Calculated properties

HSE06@PBE gives a sheet of GaS (parallel bilayer, S-on-S stacking) an electron affinity of 3.57 eV. DFT (LDA) predicts that a sheet of SnSb₂Te₄ (two monolayers stacked with a 180° twist, tellurium above antimony) (remark: doubtful) has an electron affinity of 4.59 eV. PBE+D3(BJ) gives a sheet of MoSTe (two layers, parallel, S over Mo) (remark: doubtful) an electron affinity of 3.29 eV. PET-OMat-S (machine-learned potential) predicts that TaNbCN in Pma2 (periodic 2/2 multilayer) has a bulk modulus of 309 GPa. DFT (LDA) predicts that a sheet of Ga₂TeSe (2L, θ = 180°, Se-over-hollow registry) (remark: doubtful) has an ionization energy of 5.02 eV. DFT-HSE06 gives chalcopyrite ZnGeAs2 in I-42d a calculated band gap of 1.04 eV. Measurements on ZnGeAs2 (I-42d) find a band gap of 1.15 eV. PBE+D3(BJ) gives a sheet of MoSe₂ (two monolayers stacked with a 180° twist, selenium above molybdenum) an electron affinity of 3.96 eV. DFT-PBEsol predicts that anatase HfO₂ has a volume of 13.9 Å³ per atom. Experimentally, HfO2 (P21/c) has a volume of 11.53 Å³/atom (diffraction).